Computed values

With r²SCAN, we obtain for Ti$_2$CO (P6$_3$/mmc, No. 194) a calculated electronic band gap of 0.0 eV.

With HSE06, we obtain for Li$_2$SiAs$_2$ (I-42d, No. 122) a calculated electronic band gap of 1.9 eV.

With r²SCAN+U, we obtain for scheelite-type TbCrO$_4$ (remark: 4f levels left out) a calculated electronic band gap of 0.5 eV.

With r²SCAN+rVV10, we obtain for Mn$_2$NiBe (P4/mmm, No. 123) a calculated electronic band gap of 0.0 eV.

With r²SCANh, we obtain for LuO(OH) (R-3m, No. 166) a calculated electronic band gap of 5.2 eV.

Calculations on Ba$_4$Cd$_3$O$_4$S$_3$ (P6$_3$mc, No. 186) with HSE06 yield a calculated electronic band gap of 3.0 eV.

Calculations on Cs$_2$ZnRu(CN)$_6$ (Fm-3m, No. 225) with HSE06 yield a calculated electronic band gap of 5.8 eV.

With r²SCAN+rVV10, we obtain for MnRuCl6 (C2/c) a calculated electronic band gap of 0.1 eV.

With HSE06, we obtain for Nowotny–Juza LiZnAs a calculated electronic band gap of 1.6 eV. In the lab, it shows a band gap of 1.51 eV.

Calculations on LiCo$_2$BO$_4$ (I-42m, No. 121) with HSE06 yield a calculated electronic band gap of 4.1 eV.

With r²SCAN+rVV10, we obtain for Cs$_4$InSbCl$_{12}$ (P4/mmm, No. 123) a calculated electronic band gap of 1.3 eV.

With an optimally tuned hybrid with spin-orbit coupling, we obtain for K$_2$PbCr$_2$O$_8$ (R-3m, No. 166) a calculated electronic band gap of 4.1 eV.

With HSE06, we obtain for Li$_2$AlRhS$_4$ (P2/c, No. 13) a calculated electronic band gap of 2.6 eV.

With PBE, we obtain for 15R-SiC (R3m) a calculated electronic band gap of 2.0 eV. In the lab, SiC (R3m) shows a band gap of 3.02 eV (15R).

With GW (G0W0 from r²SCAN), we obtain for PbTeS$_3$ (Pnma, No. 62) (start: r²SCAN) a calculated electronic band gap of 1.0 eV.

Calculations on In$_2$Se$_3$ (R3m, No. 160) with DD-RSH-CAM with spin-orbit coupling yield a calculated electronic band gap of 1.6 eV. When it is measured, the band gap is 1.25 eV (alpha (3R), rhombohedral layered, 300 K, scanning tunnelling spectroscopy).

Calculations on Rh$_2$O$_3$ (P2$_1$/m, No. 11) with DD-r²SCANH with spin-orbit coupling yield a calculated electronic band gap of 1.7 eV. Experiment gives Rh2O3 (I, R-3c) a band gap of 1.4 eV.

With HSE06, we obtain for Th3Bi4 (I-43d) a calculated electronic band gap of 0.3 eV.

Calculations on ZrTeS (P3m1) with r²SCAN+D4 yield a calculated electronic band gap of 0.1 eV.

Calculations on Cs$_2$TcI$_6$ (Fm-3m, No. 225) with r²SCAN yield a calculated electronic band gap of 1.2 eV.

Calculations on Ra$_3$Sm$_4$O$_9$ (P-6, No. 174) with HSE06 (remark: 4f levels left out) yield a calculated electronic band gap of 4.1 eV.

With r²SCAN, we obtain for MgPd$_2$Si$_2$ (I4/mmm, No. 139) a calculated electronic band gap of 0.0 eV.

With HSE06, we obtain for Ge$_2$Te$_3$ (P1, No. 1) a calculated electronic band gap of 1.7 eV.

With HSE06, we obtain for TlSrBr$_3$ (Pnma, No. 62) a calculated electronic band gap of 3.9 eV.